DFT results

According to CAM-B3LYP, barium zinc oxysulfide (BaZnOS) in Cmcm (on the r2SCAN structure) has a calculated least direct gap of 6.61 eV.
According to DD-r²SCANH with spin-orbit coupling, m-hafnia (on the r2SCAN structure) has a calculated least direct gap of 6.61 eV. As measured, it has a smallest direct gap of 5.61 eV (monoclinic, powder, 300 K, diffuse reflectance).